Simulation summary

When Cs2AgMnCl6 (I4/mmm, No. 139) is calculated with r²SCAN+U, the net moment is 0.4 μB per atom. When SrCa2H4Te (P4mm, No. 99) is calculated with HSE06, the theoretical band gap is 1.5 eV. When TiCu2 (I4/mmm, No. 139) is calculated with r²SCAN, the volume is 13 Å³ per atom. When Cr2F7 (Imma, No. 74) is calculated with r²SCAN+U, the density is 3.27 g/cm³ and the energy above competing phases is 25 meV/atom. When α-NaVO2 is calculated with r²SCAN+rVV10, the volume is 10 Å³ per atom. When ReP2 (Pnnm, No. 58) is calculated with GGA-PBE, the bulk modulus is 191 GPa. We ran r²SCAN+U on Fe2V2O7 (P-1, No. 2) and found that its density is 4.83 g/cm³ and its energy above competing phases is 14 meV/atom. When CaCdSiS4 (I-4, No. 82) is calculated with r²SCAN, the net moment is 0.0 μB per atom. We ran GGA-PBE on Ta2IrB2 (Cmmm, No. 65) (spin-paired calculation) and found that its density is 15.87 g/cm³, its cohesive energy is 7.93 eV/atom and its states at Fermi level is 0.43 per eV per atom. We ran r²SCAN+U+rVV10 on CoThI6 (P-1) and found that its density is 5.07 g/cm³ and its energy above competing phases is 62 meV/atom. We ran r²SCAN+U+rVV10 on Tl4VCl6 (Im-3m, No. 229) and found that its volume is 32 Å³ per atom. When Rb9Mn2Sb2Cl7 (I4/mmm, No. 139) is calculated with r²SCAN+rVV10, the largest atomic moment is 4.26 μB, the magnetisation is 0.00 T and the lead of parallel spins over the best other order is -275 meV per magnetic atom. When TbNi2Sb2 (P4/nmm) is calculated with r²SCAN (remark: 4f moments left out), the net moment is 0.0 μB per atom. When MgNbB3H (Cmcm, No. 63) (spin-paired calculation) is calculated with r²SCAN, the volume is 10 Å³ per atom. When YAlSi (Cmcm, No. 63) is calculated with GGA-PBE, the net moment is 0.0 μB per atom. We ran r²SCAN on Mn5As2O12 (R-3) and found that its energy of formation is -1.8 eV per atom. We ran HSEsol on Pb2GeSe4 (Ama2) and found that its theoretical least direct gap is 1.83 eV, its theoretical band gap with spin-orbit coupling is 1.20 eV, its density is 6.95 g/cm³ and its energy above competing phases is 17 meV/atom. Measurements on Pb2GeSe4 (I-43d) find a band gap of 1.42 eV (optical). Measurements on Pb2GeSe4 (α, monoclinic, P21/c) find a density of 6.74 g/cm³ (calculated from X-ray cell). We ran r²SCAN on MnCoNiGe (F-43m, No. 216) and found that its net moment is 1.5 μB per atom. When MnCoNiGe (alloy, Fm-3m) is measured, the saturation moment per atom is 1.025 μB (5 K, magnetisation isotherm to 50 kOe). When TiCrP (Pnma, No. 62) (spin-paired calculation) is calculated with r²SCAN, the shear modulus is 98 GPa and the Young's modulus is 254 GPa. When K2CoH6 (I4/mmm, No. 139) is calculated with r²SCAN (remark: the magnetic order is undecided), the net moment is 0.0 μB per atom. We ran r²SCAN on KCu2Mo2Cl9 (R32) and found that its energy of formation is -1.2 eV per atom. When K6Ni5Mn6O23 (P1, No. 1) is calculated with HSE06, the band gap by HSE06 is 2.36 eV. When KNaCuAu3 (R3m, No. 160) is calculated with r²SCAN, the energy of formation is -0.2 eV per atom. When Li2Fe5S8 (P2, No. 3) is calculated with r²SCAN, the volume is 21 Å³ per atom.